Calculated properties

Q: What does GFN1-xTB (tight binding) give for Mo3WSe8 (#25) (shear strain of +3.6% between the [100] and [010] directions)?
A: The calculated band gap is 1.10 eV.

Task: estimate the DFT-PBE result for V2OSeI2 (P4mm).
Answer: volume 24.7 Å³ per atom

Q: What does DFT-PBEsol give for CrBiKO3 (#44)?
A: The density is 6.569 g/cm³, the mean distance to the nearest neighbour is 2.046 Å, the lattice constant a is 3.688 Å, the lattice constant b is 3.848 Å, the lattice constant c is 12.40 Å and the mean distance from the Bi site to its 7 nearest neighbours is 2.621 Å.

Task: estimate the rVV10 result for MnNBr (P-6m2) (at 1 GPa) (remark: not the ground state).
Answer: volume 18.4 Å³ per atom

Q: What does DFT-r2SCAN give for HgPbTe2 (#166) (pressure: 2 GPa)?
A: The volume is 30.2 Å³ per atom.

Q: What does DFT-PBE give for Zn3SeTe2 (#119)?
A: The formation energy is -0.44 eV per atom.

Task: estimate the DFT-PBE result for vacancy-ordered double perovskite TiCs2Cl6 (pressure: 4.5 GPa).
Answer: calculated band gap 2.16 eV
As measured, TiCs2Cl6 (Fm-3m) has an optical gap of 2.54 eV (film, optical absorption onset).

Q: What does HSE06@PBE give for W2MoO9 (P-3m1) (-0.8% uniaxial strain along [0001])?
A: The calculated band gap is 1.94 eV.

Task: estimate the DFT-r2SCAN result for InAu2Sb (#11) (remark: doubtful: it includes the strain energy of another functional's geometry).
Answer: formation energy -0.12 eV per atom

Q: What does DFT-PBE give for SnCaO2 (#51) (remark: doubtful: it includes the strain energy of another functional's geometry)?
A: The formation energy is -1.95 eV per atom.

Q: What does revTPSS give for Al3TaTi2 (#47) ((100) in-plane biaxial strain of +3%, no out-of-plane cell relaxation)?
A: The density of states within about 0.2 eV of the Fermi level is 0.670 states/eV per atom.

Q: What does DFT-PBEsol give for SnCdCu2Te2S2 (#42)?
A: The volume is 24.8 Å³ per atom.

Task: estimate the MACE-MPA-0 (machine-learned potential) result for MnOTe (#44) ((001)-plane biaxial strain: -2%).
Answer: volume 23.8 Å³ per atom

Q: What does PET-MAD-S 1.6 (machine-learned potential) give for SnMgSb2 (#160)?
A: The formation energy is -0.17 eV per atom.

Q: What does HSE06@PBE give for AlGa7P8 (#156)?
A: The calculated band gap is 2.14 eV.

Task: estimate the DFT-PBEsol result for Ba2HgCuO4 (P4/mmm) (+0.8% biaxial strain in the (100) plane).
Answer: density of states within about 0.2 eV of the Fermi level 0.090 states/eV per atom, energy relative to the unstrained cell 0.764 meV/atom and mean in-plane stress, positive in tension 1.024 GPa